EuSrLi<sub>2</sub>F<sub>6</sub> (Fm-3m); hybrid DFT (HSE06); band gap by HSE06 3.88 eV
BiAg<sub>5</sub>Ba<sub>2</sub>Te<sub>6</sub> (C2/m); r2SCAN+rVV10; bulk modulus 41 GPa
Li14Si3O13 (C2); hybrid DFT (HSE06); calculated least direct gap 6.61 eV
CdAcCsTe<sub>3</sub> (Cmcm); DFT (PBE); calculated least direct gap 1.68 eV
AgIO<sub>3</sub> (Pnma); DFT (r2SCAN); formation energy -0.3 eV/atom; vs expt.: AgIO3 (Pca21): formation enthalpy = -171 kJ/mol (at 298 K, from a thermochemical table)
NaF<sub>2</sub> (I4/mmm); DFT (PBE); volume 13 Å³/atom
BaSrTe2 (P63/mmc); DFT (PBE); formation energy -1.8 eV/atom
Ba2AsBr (R-3m, no. 166); DFT (PBE); calculated least direct gap 1.25 eV
HgO (P6<sub>3</sub>/mcm); r2SCAN+rVV10; calculated band gap 2.0 eV; vs expt.: HgO (Pnma): band gap = 1.9 eV (powder)
MgNi2O4 (Imma), transition: Néel; r2SCAN+U fit to orders; mean-field Néel temperature by the fit to orders 421 K; Curie-Weiss temperature by the fit to orders -484 K; magnon bandwidth by the fit to orders 110 meV; magnon speed by the fit to orders 40.5 km/s
ThRuSi (I41md); DFT (r2SCAN); formation energy -0.8 eV/atom
ThBeN<sub>2</sub> (R-3m); DFT (r2SCAN); density 6.80 g/cm³; energy above competing phases 110 meV/atom; cohesive energy 6.30 eV/atom; vs expt.: ThBeN2 (hexagonal): density = 9.464 g/cm³ (X-ray density)